Q: What does PET-OMAD-S (machine-learned potential) give for trigonal Al3PSb2 in P3m1 (+0.8% [0001] uniaxial strain)?
A: The volume is 26.1 Å3/atom.

Experiment gives unstrained TaNO (P21/c) a volume of 10.66 Å³/atom (diffraction).
Task: estimate the vdW-DF2 result for baddeleyite-type TaNO (+2% (001) biaxial strain).
Answer: volume 11.8 Å3/atom